Crystal, Space group, Case, Theory, Remark, Result, experiment
Al6O, "R-3m, No. 166", -, r2SCAN, -, computed energy gap between occupied and unoccupied states 0.000 eV, -
In2Ga2PAs3, "R3m, No. 160", "neutral As vacancy defect (VAs) (next to 4 Ga), 32-atom supercell", PBE0, doubtful, computed energy gap between occupied and unoccupied states 0.000 eV; net spin magnetisation per cell 0.008 Bohr magnetons; maximum site-projected spin moment 0.000 Bohr magnetons, -
Ba2SrTi3O9, "Pm, No. 6", "Fe at the Ti position (FeTi) (site 1 of 2), on 1 of 6 sublattice sites", PBEsol, -, computed energy gap between occupied and unoccupied states 0.423 eV, -
Rb2Cs2PCl, "R-3m, No. 166", -, PBEsol, -, computed energy gap between occupied and unoccupied states 0.000 eV, -
BiSb3SeTe5, "Cm, No. 8", "neutral Se-on-Te antisite (SeTe) (site 2 of 5), 30-atom supercell", PBE+D3(BJ), -, computed energy gap between occupied and unoccupied states 0.049 eV, -
4H-Ge, -, "Sb at a substitutional site (SbGe) (site 1 of 2), on 1 of 32 sublattice sites", rev-vdW-DF2, -, computed energy gap between occupied and unoccupied states 0.000 eV, -
WO3, P4/nmm, "Nb substituting for W, 12.5% Nb", TPSS, -, computed energy gap between occupied and unoccupied states 0.000 eV, -
SnPtS2Se2, "P3m1, No. 156", -, PBE+D3(BJ), -, computed energy gap between occupied and unoccupied states 0.142 eV, -
Ba3ZrHf2O9, "P4/mmm, No. 123", "Fe at the Hf position (FeHf), on 1 of 4 sublattice sites", HSE03, -, computed energy gap between occupied and unoccupied states 0.802 eV; net spin magnetisation per cell 4 Bohr magnetons; maximum site-projected spin moment 3.332 Bohr magnetons, -
Ge2BiSbTe5, "R3m, No. 160", "As at the Te position (AsTe) (site 5 of 5), 20% As substitution", rev-vdW-DF2, -, computed energy gap between occupied and unoccupied states 0.000 eV, -
InCu7O4, C2/m, "neutral In interstitial, 36-atom cell", PBEsol, -, computed energy gap between occupied and unoccupied states 0.000 eV, -
HfTe2, -, sheet, r2SCAN, -, computed energy gap between occupied and unoccupied states 0.000 eV, -
tetradymite-type Sb2SeTe2, -, "neutral Sb vacancy defect (VSb), 35-atom supercell", PBE+D3(BJ), -, computed energy gap between occupied and unoccupied states 0.000 eV; computed widest band gap in the vicinity of the Fermi level 0.201 eV, "undoped Sb2SeTe2 (R-3m): band gap = 0.34 eV (296 K, optical transmission)"
Ca2NBr, "R-3m, No. 166", "neutral Br self-interstitial (Br_i), +2.25% biaxial epitaxial strain on (0001) (ordered-phase indexing), 28-atom simulation cell", HSE06@PBE, -, computed energy gap between occupied and unoccupied states 2.663 eV; net spin magnetisation per cell 1 Bohr magnetons; maximum site-projected spin moment 0.250 Bohr magnetons, -
SnSi3CGe3, "R3m, No. 160", -, vdW-DF-cx, -, computed energy gap between occupied and unoccupied states 0.000 eV, -
SbFeO3, "R3m, No. 160", "neutral O vacancy defect (VO), 30-atom supercell", PBEsol, doubtful, computed energy gap between occupied and unoccupied states 0.000 eV, -